Calculated properties

Q: What does r2SCAN meta-GGA give for hexagonal CsS₂Tb [P6₃/mmc]?
A: The shear modulus is 27 GPa and the Young's modulus is 67 GPa.

Q: What does r2SCAN meta-GGA give for the (101̄) facet of monoclinic C₂NbTa₂ [C2/c]?
A: The surface energy is 2.28 J/m2.

Task: estimate the DD-RSH-CAM with spin-orbit coupling result for tetragonal BaSe₃ [P4̄2₁m].
Answer: computed excess of the least direct gap over the band gap by DD-RSH-CAM 0.08 eV

Task: estimate the r2SCAN+rVV10 result for tetragonal Ge₂Nb₃ [P4/mbm].
Answer: density 8.48 g/cm³, energy above competing phases 42 meV/atom, cohesive energy 6.21 eV/atom and states at Fermi level 0.61 per eV per atom

Q: What does r2SCAN, at 300 K with vibrations give for monoclinic N₆Ti₅Zn [C2/m]?
A: The volume at 300 K with vibrations by r2SCAN is 9.66 Å³ per atom.

Q: What does G₀W₀@r2SCAN (with r2SCAN's spin-orbit coupling added) give for tetragonal Ga₂GeN₄Zn [I4̄2m]?
A: The computed least direct gap by G0W0 with spin-orbit coupling is 3.25 eV and the computed excess of the least direct gap over the band gap by G0W0 with spin-orbit coupling is 0.00 eV.

Task: estimate the r2SCAN meta-GGA result for La5Ir2 [C2/c].
Answer: formation energy -0.61 eV/atom

Task: estimate the r2SCAN meta-GGA result for tetragonal Ag₂In₄Li [P4/mmm].
Answer: volume 21.6 Å³/atom

Task: estimate the r2SCAN+rVV10 result for CaPt3Ge [P4/nmm].
Answer: bulk modulus 152 GPa

Task: estimate the r2SCAN, from the optical spectrum result for orthorhombic PdTe₄ [Pmna].
Answer: plasma energy of the free electrons 2.98 eV

Task: estimate the r2SCAN meta-GGA result for tetragonal CsHg₄Na₆ [P4/mmm].
Answer: computed band gap 0.00 eV

Q: What does r2SCAN meta-GGA give for the (332) facet of tetragonal AlCuZr₄ [I422]?
A: The work function is 3.93 eV.

Task: estimate the r2SCAN+rVV10 result for cubic Ge₃Te₄ [Fd3̄m].
Answer: net magnetic moment 0.00 μB/atom

Q: What does r2SCAN meta-GGA give for orthorhombic B₂CoMo₂ [Immm]?
A: The root-mean-square Fermi velocity is 3.55 10⁵ m/s, the plasma frequency along a is 4.06 eV, the plasma frequency along b is 4.68 eV and the plasma frequency along c is 3.67 eV.

Q: What does HSE06 hybrid DFT give for Al4CO4 [Cmc21]?
A: The lattice thermal conductivity in its best direction at 300 K by the Boltzmann equation in HSE06 is 60.58 W/(m K).

Q: What does HSE06 hybrid DFT give for ceria (CeO₂)?
A: The computed least direct gap is 3.78 eV, the computed band gap with spin-orbit coupling is 3.57 eV and the density is 7.28 g/cm³.
As measured, it has a smallest direct gap of 3.37 eV (fluorite, powder, diffuse reflectance), a band gap of 3.2 eV (fluorite, single crystal, UV-visible absorption) and a density of 7.13 g/cm³ (cubic, polycrystal, 294 K).

Q: What does r2SCAN+U give for monoclinic MnO₈Ta₂Zn₂ [C2/c] (remark: without scattering by spins)?
A: The lattice thermal conductivity along a at 300 K by the Boltzmann equation in r2SCAN+U is 3.14 W/(m K), the lattice thermal conductivity along b at 300 K by the Boltzmann equation in r2SCAN+U is 3.67 W/(m K), the lattice thermal conductivity along c at 300 K by the Boltzmann equation in r2SCAN+U is 5.35 W/(m K), the lattice thermal conductivity in its best direction at 300 K by the Boltzmann equation in r2SCAN+U is 5.35 W/(m K) and the mean lattice thermal conductivity with one isotope of each element at 300 K by the Boltzmann equation in r2SCAN+U is 4.07 W/(m K).

Q: What does HSE06 hybrid DFT give for rhombohedral Ba₃O₉W₂ [R3̄c]?
A: The computed band gap is 5.02 eV.

Task: estimate the r2SCAN+rVV10 result for orthorhombic DyIn₂LaO₆ [Pmn2₁].
Answer: density 7.79 g/cm³ and energy above competing phases 18 meV/atom

Q: What does r2SCAN, for the best-conducting or the mean polarisation give for orthorhombic AlSc₃Si₂ [Cmcm] (remark: above a zero of ε1 at 1.29 eV that is too damped to count)?
A: The energy of the lowest plasmon for the best-conducting or the mean polarisation is 15.45 eV.

Q: What does PBEsol+DMFT at 600 K give for Fe2SiO4 [Pnma] (double counting: following, kelvin: 600)?
A: The magnetic ions' share of the states at the poorer edge of the gap by DMFT, taken as 0 if there is no gap or a wide band sets it is 0.00 %.

Task: estimate the r2SCAN meta-GGA result for the (110) facet of tetragonal N₅Y₄Zr [I4/mmm].
Answer: work function 1.90 eV

Q: What does strained cells' levels (r2SCAN, without spin-orbit coupling) give for monoclinic Cd₂HgSe₃ [Cc]?
A: The electrons' deformation potential is 4.2 eV.

Task: estimate the r2SCAN meta-GGA result for CoAl2O4 [Fd-3m].
Answer: bulk modulus 212 GPa